DFT results

Rh2InSn (100) surface (I4/mmm, tetragonal), 4.4 Å film
functional: SCAN+rVV10
density of states within about 0.2 eV of the Fermi energy: 0.872 states/eV per atom

Ba2HfS2Se2 (I4/mmm, tetragonal)
functional: HSE06
lattice constant a: 4.960 Å
cell length c: 16.41 Å
mass per unit volume: 5.556 g/cc
mean nearest-neighbour (NN) spacing: 2.756 Å
minimum nearest-neighbour distance: 2.480 Å

HgZn6Te7 (P1, triclinic), I-for-Te substitution (site 1 of 7), 1 in 14
functional: mBEEF
remark: doubtful: it includes the strain energy of another functional's geometry
substitutional energy: 1.0 eV

thortveitite-type manganese(II) diarsenate (110) surface, 15.7 Å film
functional: HLE17
remark: not the ground state
net spin moment: 0.9 μB per atom

RbMgAuTe2 (Cmme)
functional: PBEsol
volume: 33 Å³ per atom

Ca2ScPt4Al3 (P-4m2, tetragonal), neutral Sc on the Al site (8-fold site), 30-atom cell
functional: r²SCAN
density of states within about 0.4 eV of the Fermi energy: 0.502 states/eV per atom

Sc4RuAg3 (P4/mmm, tetragonal), neutral Ag vacancy defect (next to 5 Ag, 1 Ru and 8 Sc), 32-atom cell, from the pure elements
functional: SevenNet-0 (machine-learned potential)
formation energy: 1.1 eV

Ca3Ag3As2Sb (P31m, trigonal), neutral Ag on the As site, 27-atom cell, from the pure elements
functional: vdW-DF-cx
remark: doubtful: it includes the strain energy of another functional's geometry
formation energy: 2.8 eV

indium pyrosilicate (C2/m, monoclinic), Ti-for-In substitution, 1 in 8
functional: r²SCAN+D3(BJ)
calculated maximum bandgap in the neighbourhood of the Fermi energy: 3.350 eV
calculated HOMO-LUMO gap: 0.452 eV

Pt2Pd2Ni5 (C2/m, monoclinic)
functional: EAM (force field)
incompressibility: 191 GPa

W5Ag3 (100) surface (Immm, orthorhombic), 8.3 Å film
functional: r²SCAN
density of states within about 0.2 eV of the Fermi energy: 0.764 states/eV per atom

BaCaZnSe3 (Cmcm, orthorhombic), neutral Se vacancy defect (6-fold site), 36-atom cell, from the pure elements
functional: PBEsol
formation energy: 3.5 eV

calcium metagermanate wollastonite, Ag-for-Ca substitution (site 3 of 3), 1 in 6
functional: PBEsol
total magnetic moment per cell: 1 Bohr magnetons
largest on-site spin moment: 0.439 Bohr magnetons

BiInS3 (001) surface (Pnma, orthorhombic), 13.0 Å film
functional: HSE06
calculated direct gap Eg,dir: 2.710 eV
expt.: BiInS3 (Pnma): band gap 1.3 eV (film, 500 nm, optical absorption)

fergusonite gadolinium orthotantalate (C2/c, monoclinic), Ti-for-Ta substitution, 1 in 4
functional: PET-OMat-S (machine-learned potential)
substitutional energy: 1.5 eV

Pd3AgZn (C2/m, monoclinic)
functional: PBEsol
volume: 15 Å³ per atom